First-principles data

Calculations on Fe8CuNi3 (P-3m1) (at 4 GPa) with PBEsol yield a change in volume of -2.054 %. Calculations on WC-type tantalum monoarsenide with PBE yield a density of 12.05 g/cm³, a mean distance to the nearest neighbour of 2.632 Å, a lattice constant a of 3.417 Å, a lattice constant c of 3.486 Å and a mean distance from the As site to its 6 nearest neighbours of 2.632 Å. Calculations on Y6ScAlN8 (C2/m) with PBEsol yield a volume of 13.2 Å³ per atom. With MS2, we obtain for InAsO4 (P3121) (on the lattice of InPO4) a mean electron mass of 0.34 electron masses. With LDA, we obtain for rock-salt RbI (Fm-3m) a static permittivity of 4.9. Experimentally, it has a static permittivity of 5 (at 2 MHz). With PBE, we obtain for Sr2ZnTeO6 (C2/m) a calculated smallest direct gap of 1.842 eV. As measured, it has a band gap of 4.14 eV (powder, 298 K, diffuse reflectance). Calculations on SrPbHfTiO6 (Pmmm) with PET-OMAD-S+D3(BJ) (machine-learned potential) yield a volume of 12.6 Å³ per atom. With r²SCAN, we obtain for VWCr2N2 (P4mm) (lattice fixed to that of NbWCr2N2) (remark: doubtful) a calculated band gap of 0.00 eV. With PET-OMAD-S (machine-learned potential), we obtain for LaAgPbSb (P4/nmm) (ε_biax = +4.5% in the (110) plane, all other strains zero) an energy relative to the unstrained cell of 37.57 meV/atom and a mean in-plane stress, positive in tension of 4.596 GPa. With r²SCAN+D3(BJ), we obtain for CdI2-type iridium ditelluride (-0.75% equibiaxial strain in (11-20)) a density of states within about 0.2 eV of the Fermi level of 0.538 states/eV per atom, a mean Fermi velocity of 6.091 10⁵ m/s, an energy relative to the unstrained cell of 0.751 meV/atom and a mean in-plane stress, positive in tension of -0.718 GPa. With PBE, we obtain for ZnIn2PbO6 (P-6m2) a volume of 13.7 Å³ per atom. Calculations on TiTaSe4 (Cmmm) with PBEsol yield a density of 6.743 g/cm³, a mean distance to the nearest neighbour of 2.498 Å, a lattice constant a of 8.734 Å, a lattice constant b of 8.885 Å, a lattice constant c of 3.457 Å and a mean distance from the Se site to its 3 nearest neighbours of 2.532 Å.